Simulation summary

## monoclinic Zr7TiCo4 (No. 12), near configuration
r²SCAN+SOC results
density of states N(E) averaged over approximately EF ± 0.4 eV: 1.054 states/eV per atom

## monoclinic Sc8RuCu2 (No. 12), (110) slab, 4.5 Å slab
r²SCAN+SOC results
density of states N(E) averaged over approximately EF ± 0.2 eV: 1.214 states/eV per atom

## tetragonal Sc5GaTe4 (No. 87)
GGA-PBEsol results
remark: without LO-TO splitting
maximum zone-center phonon frequency (no LO-TO splitting): 235 1/cm

## CdZn4Te5 (Cm)
r²SCAN+D4 results
heat of formation: -0.54 eV/atom

## Na3NbSe4 (I-43m), (001) surface, 14.7 Å film
TASK results
ionization potential (IP): 6.15 eV

## rhombohedral Cs2K2CdP2 (No. 166), (11-20) slab, 14.4 Å slab
HSE results
theoretical minimum direct energy gap: 1.008 eV

## monoclinic Sr3Pt7Zn2 (No. 12), In_Zn defect, site fraction 1/6
GGA-PBEsol results
energy of substitution: 0.37 eV

## α-AgGaO2, vanadium-on-Ag substitution, site fraction 1/7
HSE results
remark: doubtful
theoretical max. energy gap near EF: 0.562 eV
experimental value: undoped AgGaO2 (3-layer polytype, R-3m): band gap = 2.5 eV (powder, diffuse reflectance)